DFT results

chalcostibite CuSbS2 (space group Pnma), -1.5% uniaxial strain along [100]
functional: r²SCAN
volume: 20.8 Å³ per atom
experiment: unstrained CuSbS2 (Pnma): volume 20.70 Å³/atom (diffraction)

YRu2P2 (space group Fmmm)
functional: GGA-PBEsol
volume: 15.3 Å³ per atom